Simulation summary

r2SCAN meta-GGA run on Li3Ga (Fm-3m), -1.2% biaxial strain in the (110) plane finished: crystallographic density D_x = 2.408 g cm⁻³, average nearest-neighbor distance ⟨d_NN⟩ = 2.711 Å, distance from gallium to the closest atom in its first coordination shell = 2.713 Å, longest Ga–neighbour distance in the first coordination sphere = 2.742 Å, lattice strain Δd/d_0 of the (110) planes = 0.471 %
r2SCAN meta-GGA run on orthorhombic La₂Al₃Sn (Pmm2) finished: crystallographic density D_x = 5.029 g cm⁻³, average nearest-neighbor distance ⟨d_NN⟩ = 2.839 Å, unit-cell parameter a = 4.488 Å, b lattice parameter = 4.500 Å, lattice parameter c = 7.806 Å, ⟨d_NN⟩ (Sn site, 3-fold coordination) = 2.661 Å
r2SCAN meta-GGA run on rhombohedral Ti₃Cr₂Si₂C₇ (R3m) finished: crystallographic density D_x = 3.918 g cm⁻³, average nearest-neighbor distance ⟨d_NN⟩ = 1.942 Å, unit-cell parameter a = 3.193 Å, lattice parameter c = 55.86 Å, ⟨d_NN⟩ (Cr site, 4-fold coordination) = 1.942 Å
DFT (PBEsol) run on hexagonal LaPdSn (P6₃/mmc) finished: crystallographic density D_x = 8.434 g cm⁻³, average nearest-neighbor distance ⟨d_NN⟩ = 2.921 Å, unit-cell parameter a = 4.733 Å, lattice parameter c = 7.390 Å, ⟨d_NN⟩ (Pd site, 10-fold coordination) = 3.168 Å
HSE06 hybrid DFT run on chalcopyrite BeCN2 (I-42d) finished: crystallographic density D_x = 3.383 g cm⁻³, average nearest-neighbor distance ⟨d_NN⟩ = 1.532 Å, unit-cell parameter a = 3.733 Å, lattice parameter c = 6.910 Å, ⟨d_NN⟩ (C site, 4-fold coordination) = 1.481 Å
r2SCAN meta-GGA run on Y3CuZn2Al3 (P-62m) finished: crystallographic density D_x = 5.075 g cm⁻³, average nearest-neighbor distance ⟨d_NN⟩ = 2.749 Å, unit-cell parameter a = 6.976 Å, lattice parameter c = 4.208 Å, ⟨d_NN⟩ (Zn site, 9-fold coordination) = 2.898 Å
r2SCAN meta-GGA run on orthorhombic Ga₃AlN₂P₂ (Cmm2) finished: crystallographic density D_x = 4.428 g cm⁻³, average nearest-neighbor distance ⟨d_NN⟩ = 2.072 Å, unit-cell parameter a = 7.017 Å, b lattice parameter = 7.056 Å, lattice parameter c = 4.940 Å, ⟨d_NN⟩ (P site, 4-fold coordination) = 2.286 Å
r2SCAN meta-GGA run on tetragonal YSbO₂F₂ (P-4m2) finished: crystallographic density D_x = 5.714 g cm⁻³, average nearest-neighbor distance ⟨d_NN⟩ = 2.279 Å, unit-cell parameter a = 3.848 Å, lattice parameter c = 5.509 Å, ⟨d_NN⟩ (Sb site, 8-fold coordination) = 2.400 Å
r2SCAN meta-GGA run on PtCu3 (Pm-3m), +2.4% biaxial strain in the (001) plane finished: crystallographic density D_x = 12.66 g cm⁻³, average nearest-neighbor distance ⟨d_NN⟩ = 2.592 Å, distance from platinum to the closest atom in its first coordination shell = 2.592 Å, longest Pt–neighbour distance in the first coordination sphere = 2.667 Å, lattice strain Δd/d_0 of the (001) planes = -3.495 %
HSE06 hybrid DFT run on orthorhombic Sr₂CdBiSb (Cmc2₁) finished: crystallographic density D_x = 5.915 g cm⁻³, average nearest-neighbor distance ⟨d_NN⟩ = 3.113 Å, unit-cell parameter a = 4.828 Å, b lattice parameter = 18.28 Å, lattice parameter c = 7.867 Å, ⟨d_NN⟩ (Bi site, 6-fold coordination) = 3.242 Å
r2SCAN meta-GGA run on NbRhSn half-Heusler finished: crystallographic density D_x = 8.899 g cm⁻³, average nearest-neighbor distance ⟨d_NN⟩ = 2.671 Å, unit-cell parameter a = 6.169 Å, ⟨d_NN⟩ (Nb site, 4-fold coordination) = 2.671 Å [lab value: density 9.06 g/cm³ (AgAsMg type, powder, X-ray density), a = 6.132 Å (diffraction)]
r2SCAN meta-GGA run on SrNiAgZn (R3m) finished: crystallographic density D_x = 6.139 g cm⁻³, average nearest-neighbor distance ⟨d_NN⟩ = 2.675 Å, unit-cell parameter a = 4.320 Å, lattice parameter c = 16.04 Å, ⟨d_NN⟩ (Ag site, 6-fold coordination) = 2.626 Å
r2SCAN meta-GGA run on tetragonal Zr₅Cr (P4/mmm) finished: crystallographic density D_x = 6.486 g cm⁻³, average nearest-neighbor distance ⟨d_NN⟩ = 3.034 Å, unit-cell parameter a = 3.246 Å, lattice parameter c = 12.35 Å, average distance from the Zr site to its first coordination shell = 3.210 Å
r2SCAN meta-GGA run on CdIn2SnN4 (I-42m) finished: crystallographic density D_x = 6.875 g cm⁻³, average nearest-neighbor distance ⟨d_NN⟩ = 2.118 Å, unit-cell parameter a = 5.039 Å, lattice parameter c = 9.832 Å, ⟨d_NN⟩ (Sn site, 4-fold coordination) = 2.070 Å
r2SCAN meta-GGA run on tetragonal ordered In₀.₄Al₀.₆P (I-4m2) finished: crystallographic density D_x = 3.449 g cm⁻³, average nearest-neighbor distance ⟨d_NN⟩ = 2.412 Å, unit-cell parameter a = 3.985 Å, lattice parameter c = 28.23 Å, ⟨d_NN⟩ (P site, 4-fold coordination) = 2.444 Å
r2SCAN meta-GGA run on RuPdAlGa (Pmmm) finished: crystallographic density D_x = 9.236 g cm⁻³, average nearest-neighbor distance ⟨d_NN⟩ = 2.605 Å, unit-cell parameter a = 3.080 Å, b lattice parameter = 4.202 Å, lattice parameter c = 4.226 Å, ⟨d_NN⟩ (Al site, 14-fold coordination) = 2.783 Å
r2SCAN meta-GGA run on Ag2ZnSiSe3S (P1) finished: crystallographic density D_x = 5.186 g cm⁻³, average nearest-neighbor distance ⟨d_NN⟩ = 2.323 Å, unit-cell parameter a = 5.843 Å, b lattice parameter = 5.976 Å, lattice parameter c = 6.736 Å, average distance between Se and its 4 nearest neighbours = 2.525 Å
r2SCAN+rVV10 run on trigonal W₂SnS₄Se₂ (P3m1) finished: crystallographic density D_x = 6.974 g cm⁻³, average nearest-neighbor distance ⟨d_NN⟩ = 2.542 Å, unit-cell parameter a = 3.261 Å, lattice parameter c = 19.97 Å, ⟨d_NN⟩ (Sn site, 6-fold coordination) = 2.771 Å
r2SCAN meta-GGA run on cubic CsVN₂ (Fd-3m) finished: crystallographic density D_x = 4.892 g cm⁻³, average nearest-neighbor distance ⟨d_NN⟩ = 2.213 Å, unit-cell parameter a = 8.317 Å, average distance between Cs and its 20 nearest neighbours = 3.509 Å
DFT (PBEsol) run on ScBiSe (I4/mmm) finished: crystallographic density D_x = 7.597 g cm⁻³, average nearest-neighbor distance ⟨d_NN⟩ = 2.745 Å, unit-cell parameter a = 4.143 Å, lattice parameter c = 16.95 Å, ⟨d_NN⟩ (Bi site, 4-fold coordination) = 2.930 Å
r2SCAN meta-GGA run on monoclinic Sc₆InGa₂S₃ (C2/m) finished: crystallographic density D_x = 4.344 g cm⁻³, average nearest-neighbor distance ⟨d_NN⟩ = 2.634 Å, unit-cell parameter a = 6.188 Å, b lattice parameter = 10.73 Å, lattice parameter c = 7.437 Å, conventional-cell β = 106.2 °
r2SCAN+rVV10 run on SnTe (Cmc21) finished: crystallographic density D_x = 6.328 g cm⁻³, average nearest-neighbor distance ⟨d_NN⟩ = 2.928 Å, unit-cell parameter a = 4.476 Å, b lattice parameter = 12.35 Å, lattice parameter c = 4.675 Å, ⟨d_NN⟩ (Sn site, 4-fold coordination) = 3.110 Å [lab value: SnTe (Fm-3m): density 6.445 g/cm³ (single crystal, 300 K)]
HSE06 hybrid DFT run on LuCu2GaS4 (I-4) finished: crystallographic density D_x = 4.968 g cm⁻³, average nearest-neighbor distance ⟨d_NN⟩ = 2.342 Å, unit-cell parameter a = 5.454 Å, lattice parameter c = 11.24 Å, ⟨d_NN⟩ (Cu site, 4-fold coordination) = 2.356 Å
DFT (PBEsol) run on trigonal KLaSnF₆ (P3) finished: crystallographic density D_x = 4.912 g cm⁻³, average nearest-neighbor distance ⟨d_NN⟩ = 2.377 Å, unit-cell parameter a = 6.501 Å, lattice parameter c = 3.793 Å, ⟨d_NN⟩ (Sn site, 9-fold coordination) = 2.645 Å